Compound; Space group; Method; Remark; Bulk modulus [GPa]; experiment
ordered Ta0.5Nb0.5As; Pc, no. 7; PET-OMAD-S (machine-learned potential); -; 166; -
IrPdCuGa; F-43m; rev-vdW-DF2; -; 199; -
SrCd2Bi2; P-3m1, no. 164; BEEF-vdW; -; 29; -
KCuTe; P6_3/mmc, no. 194; PBEsol; -; 33; -
YZnAsS; R-3m, no. 166; PET-OMAD-S+D3(BJ) (machine-learned potential); -; 76; -
B4P2AsSb; P-4m2; GFN1-xTB (tight binding); -; 148; -
AgAlSnTe3S; P1; MACE-MPA-0+D3(BJ) (machine-learned potential); -; 30; -
ScInO3; Pna2_1, no. 33; PBEsol; -; 181; -
WNiCu2; P4mm, no. 99; HSE06; -; 189; -
NiSi (nickel monosilicide); Pmmn, no. 59; PET-OMAD-S (machine-learned potential); -; 180; bulk modulus = 162 GPa (powder, 300 K, diamond anvil cell XRD to 44 GPa)
BaScSiF; P4/nmm, no. 129; PET-MAD-S 1.6 (machine-learned potential); -; 46; -
BeZnSeTe; P3m1, no. 156; PBEsol; -; 63; -
Y3SbTe2; Immm; MACE-MPA-0 (machine-learned potential); -; 57; -
Lu4Se5S; P-1; r2SCAN; -; 53; -
NaLiGeF6; P312; PET-MAD-S 1.6 (machine-learned potential); -; 39; -
CaCrMnP2; I-4m2; r2SCAN; doubtful: it relaxed to a cell whose proportions differ from the given one's by over 8%; 67; -